Computed values

- hcp zinc (P6_3/mmc): r2SCAN density of states N(E) averaged over approximately E_F ± 0.4 eV 0.172 states/eV per atom
- antifluorite beryllium carbide, pressure: 15 GPa: GW (G0W0@PBE) calculated minimum vertical band gap 5.466 eV
- F6K2NaRh (Fm-3m): PBEsol bulk modulus 48 GPa
- AlO3Y (P3m1): PBE calculated band gap E_g 2.61 eV
- anatase TiO2 (I41/amd): r2SCAN V/N 11.5 Å^3/atom; vs measured: volume = 11.37 Å³/atom (298 K, diffraction)
- ordered LaAs0.25P0.75 (Pm-3m): PBEsol theoretical density 5.533 g/cm3, average nearest-neighbor distance ⟨d_NN⟩ 3.005 Å, cell length a 6.010 Å, mean interatomic distance between phosphorus and its 6 nearest neighbouring atoms 3.005 Å, mean interatomic distance between arsenic and its 6 nearest neighbouring atoms 3.005 Å
- Ga2Y (P6/mmm), biaxially strained by -2.25% in the (11-20) plane: PET-OMAD-S (machine-learned potential) V/N 19.5 Å^3/atom; vs measured: unstrained Ga2Y (P6/mmm): volume = 21.05 Å³/atom (diffraction)
- Hf2TaC3 (P-3m1): PBEsol bulk modulus 281 GPa
- ordered RuGe0.25Si0.75 (R3): PBEsol G_VRH 103.8 GPa, VRH Young's modulus 269.3 GPa, second-order elastic constant C11 379.1 GPa, second-order elastic constant C12 154.4 GPa, second-order elastic constant C13 131.4 GPa
- B2NP (P-4m2), -1.5% biaxial strain in the (001) plane: PBEsol bulk modulus 257 GPa
- Cu2HfTa (P-6m2), at the lattice parameters of TiTaCu2: r2SCAN density of states N(E) averaged over approximately E_F ± 0.2 eV 0.638 states/eV per atom, average electron speed at the Fermi level 3.521 10⁵ m/s, direction-averaged ω_p 4.732 eV, basal-plane Drude plasma energy ħω_p 4.697 eV, unscreened plasma frequency along c 4.801 eV, orientationally averaged ρλ figure of merit 11.85 10⁻¹⁶ Ω m²
- rock-salt potassium bromide (Fm-3m): PBE G_VRH 7.50 GPa, VRH Young's modulus 18.98 GPa, second-order elastic constant C11 30.34 GPa, second-order elastic constant C12 5.05 GPa, second-order elastic constant C44 5.21 GPa; vs measured: shear modulus = 7.2 GPa (rocksalt), Young's modulus = 26.9 GPa (cubic, single crystal), C11 = 34.68 GPa (cubic, single crystal, 298 K), C12 = 5.8 GPa (cubic, single crystal, 298 K), C44 = 5.07 GPa (NaCl structure, single crystal, 298 K, adiabatic, ultrasonic)